monoclinic PtHfTeSe6 in #10 by r2SCAN+rVV10 → calculated band gap 0.87 eV
Al2SnO5 in P2/m by DFT (r2SCAN) → calculated band gap 3.58 eV
SnIr2O7 in P21/c by HSE06+D3 → calculated band gap 1.16 eV
trigonal Nb13B2N5 in #143 by DFT (r2SCAN) → calculated band gap 0.00 eV
triclinic MgNpTiO6 in #2 by DFT (r2SCAN) → calculated band gap 1.49 eV
trigonal BaIn2Ge2As2 in #164 by r2SCAN+rVV10 → calculated band gap 0.00 eV
wolframite-type ScNbO4 in P2/c by DFT (r2SCAN) → calculated band gap 3.99 eV; vs experiment: optical gap = 4.8 eV (from a fit with excitons, not a Tauc plot, at room temperature, by diffuse reflectance, on a powder)
hexagonal Sc3Co3GaGe2 in #189 by DFT (r2SCAN) → calculated band gap 0.00 eV